Within PBE, ordered CsSnBr₁.₅I₁.₅ (Pmmm, No. 47) (+0.75% (001) biaxial strain) is found to have a volume of 46.3 Å³ per atom.

CdZn5O6 (Cm) (-3% biaxial strain in the (010) plane) was studied in PBE, where its volume equals 12.7 Å³ per atom.

Within PBEsol, Ta2NbN3 (P-6) is found to have a volume of 11.2 Å³ per atom.

When TaC (Fm-3m) is measured, the volume is 11.04 Å³/atom (diffraction). Within PBEsol, TaC (F-43m) is found to have a volume of 13.8 Å³ per atom.